{"formula": "K2RbFrBr2Cl2", "sg": "P2/m", "xc": "r2SCAN", "calculated band gap Eg [eV]": 5.01}
{"formula": "Rb2AgCl7", "sg": "C2/m", "case": "(010) surface, 10.3 Å film", "xc": "HSE06", "calculated band gap Eg [eV]": 1.67}
{"formula": "Mo", "sg": "Im-3m", "xc": "HSE06", "calculated band gap Eg [eV]": 0.00, "experiment": "band gap = 0 eV (a metal, no gap)"}
{"formula": "Pd2Ca2Sr", "sg": "P4/mbm", "case": "(100) surface plane, 3.9 Å thick film", "xc": "TM", "calculated band gap Eg [eV]": 0.00}
{"formula": "HfSeTe", "sg": "P-3m1", "case": "freestanding sheet, 1 layer thick", "xc": "r2SCAN+D3(BJ)", "calculated band gap Eg [eV]": 0.24}
{"formula": "In4Ti5", "case": "(110)-oriented slab, approximately 7 Å thick, with Pb on the outermost In sites", "xc": "r2SCAN", "calculated band gap Eg [eV]": 0.00}
{"formula": "Zr2La2O5Te2", "sg": "I4/mmm", "case": "(101) surface plane, 8.1 Å thick film", "xc": "N12", "calculated band gap Eg [eV]": 1.10}
{"formula": "CuInSnSe4", "sg": "I-4", "xc": "HSE06", "calculated band gap Eg [eV]": 1.41, "experiment": "CuInSnSe4 (tetragonal): band gap = 0.71 eV"}
{"formula": "K2HSBr", "sg": "P21/m", "xc": "HSE12s", "calculated band gap Eg [eV]": 4.59}
{"formula": "Ge2Si", "sg": "P2/m", "xc": "HSE12s", "calculated band gap Eg [eV]": 1.02}
{"formula": "PdTiHf", "sg": "Pnma", "xc": "r2SCAN", "calculated band gap Eg [eV]": 0.00}
{"formula": "AlFrGe", "sg": "P4/nmm", "case": "(100) surface plane, 10.8 Å thick film", "xc": "r2SCAN", "calculated band gap Eg [eV]": 0.00}
{"formula": "NiIr2O6", "sg": "P42/mnm", "case": "(001) surface plane, 13.9 Å thick film", "xc": "HISS", "remark": "doubtful", "calculated band gap Eg [eV]": 0.64}
{"formula": "ZnAs4", "sg": "P21/c", "xc": "revTPSS", "calculated band gap Eg [eV]": 0.00}
{"formula": "Cu2V", "sg": "P6/mmm", "case": "(10-10) surface plane, 10.7 Å thick film", "xc": "rev-vdW-DF2", "calculated band gap Eg [eV]": 0.00}
{"formula": "Au5Pt4", "sg": "I4/mmm", "xc": "r2SCAN+D3(BJ)-ATM+SOC", "calculated band gap Eg [eV]": 0.00}